HSE predicts that TaPt5 (P2/m, #10) has a V/N of 15.4 Å3/atom.
GGA-PBEsol predicts that Ta3VNb2Ru2 (Fmmm, #69) has a V/N of 15.8 Å3/atom.
PET-MAD-S 1.6 (machine-learned potential) predicts that Pb3Sn2Se4Te (R3m, #160) has a V/N of 29.8 Å3/atom.
r²SCAN gives FeSi-type osmium monosilicide a V/N of 13.5 Å3/atom. Experiment gives it a volume of 13.22 Å³/atom (diffraction).